First-principles data

We ran r²SCAN+D3 on orthorhombic CuGeO3 and found that its a-axis length is 8.298 Å, its b lattice parameter is 2.945 Å and its lattice parameter c is 4.820 Å. In the lab, it shows a = 8.5, b = 2.93, c = 4.8 Å (diffraction, on the paper's own axes).